r2SCAN+rVV10 predicts that defect chalcopyrite cadmium selenogallate has a formation energy per atom of -0.73 eV atom⁻¹.

rev-vdW-DF2 gives thallous hydroxide (TlOH) (R-3m, rhombohedral) a calculated electronic band gap of 1.25 eV.

r2SCAN predicts that Fe2Rb3S4 (P21/m, monoclinic) has a volume of 28.1 Å³ per atom.

r2SCAN gives Pt2NiV (I4/mmm, tetragonal) a ρ of 15.49 g cm⁻³, a cohesive energy (E_coh) of 5.66 eV atom⁻¹ and a DOS at the Fermi level of 0.62 per eV per atom.

r2SCAN+rVV10 predicts that TaTlRb2S4 (I-42m, tetragonal) has a net magnetization of 0.00 μ_B/atom.

r2SCAN predicts that Sc3YGe2 (P4/nmm, tetragonal) has a site magnetic moment (max.) of 0.22 μB, a saturation magnetic polarisation Js of 0.13 T, an absolute value of the spin polarization at EF of 49 % and an energy gain of the FM state over the most stable alternative spin configuration of 16 meV per magnetic atom.

r2SCAN+rVV10 gives PbLi2I4 (I4/mmm, tetragonal) a formation energy per atom of -1.04 eV atom⁻¹.

PBE gives ZnSrPH (P4/nmm, tetragonal) a formation energy per atom of -0.66 eV atom⁻¹.

r2SCAN predicts that Nb3ZrO6 (R-3, rhombohedral) (spin-unpolarized) has a formation energy per atom of -2.88 eV atom⁻¹.

PBE gives Li4BO2I3 (C2, monoclinic) a volume of 25.2 Å³ per atom.

PBE predicts that Os3Ru4Nb9 (Pm-3m, cubic) has a volume of 16.3 Å³ per atom.

r2SCAN+rVV10 predicts that trisodium bismuthide (Na3Bi) (Fm-3m, cubic) has a volume of 27.1 Å³ per atom.

r2SCAN predicts that cubic lead zirconium oxide has a bulk modulus B of 171 GPa. Experiment gives PbZrO3 (Pbam) a bulk modulus of 102 GPa.

r2SCAN predicts that Ni2LiP2 (I4/mmm, tetragonal) has a net magnetization of 0.00 μ_B/atom.

r2SCAN+rVV10 predicts that Mn7Cu2Bi6Sb2 (P-3m1) has a volume of 22.3 Å³ per atom.

r2SCAN gives Al5GaY2 (Amm2, orthorhombic) a formation energy per atom of -0.49 eV atom⁻¹.

r2SCAN+rVV10 predicts that AgLuSe2 (I41md, tetragonal) has a volume of 23.4 Å³ per atom.

r2SCAN gives Co4KSe4 (Cmmm, orthorhombic) a net magnetization of 0.00 μ_B/atom.

r2SCAN gives cubic zirconium oxide sulfide a volume of 15.6 Å³ per atom. When ZrOS (P213) is measured, the volume is 15.40 Å³/atom (diffraction).

r2SCAN+U+rVV10 predicts that WMnCl5 (C2/m, monoclinic) has a calculated minimum direct band gap of 3.93 eV.

r2SCAN+rVV10 gives PrB2O4Cl (P-1, triclinic) a shear elastic modulus of 41 GPa and a Young's modulus of 107 GPa.

r2SCAN gives CaBaF4 (Pnma, orthorhombic) a formation energy per atom of -4.14 eV atom⁻¹.

r2SCAN predicts that Nb4Ag2O11 (C2/m, monoclinic) has a formation energy per atom of -2.40 eV atom⁻¹.

r2SCAN+U gives NiAuF4 (P-1) a volume of 13.1 Å³ per atom.

r2SCAN gives GaLiSiO4 (I212121, orthorhombic) a formation energy per atom of -2.55 eV atom⁻¹.

PBE gives VCuO3 (R32, rhombohedral) a volume of 51.3 Å³ per atom.

HSEsol predicts that PtRb2Cl5 (P4/mmm, tetragonal) has a calculated electronic band gap of 0.00 eV.

HSE06 gives HgAs2 (P-3m1) a calculated minimum direct band gap of 1.43 eV.

r2SCAN predicts that SnAgPd2 (Fm-3m, cubic) has a formation energy per atom of -0.38 eV atom⁻¹.

r2SCAN+U+rVV10 predicts that CoCsCl4 (P4/mmm, tetragonal) has a calculated electronic band gap of 0.00 eV.

r2SCAN gives dibarium ferrite (Ba2Fe2O5) (Pmma, orthorhombic) a volume of 14.6 Å³ per atom.

PBEsol gives AuCu2KF8 (C2/m, monoclinic) (bands: pbesol) a bandwidth W of the frontier d manifold of 1.32 eV, a magnitude of the largest tight-binding hopping matrix element of the frontier d bands of 0.176 eV and an energy spread of the frontier d-orbital levels of 0.00 eV.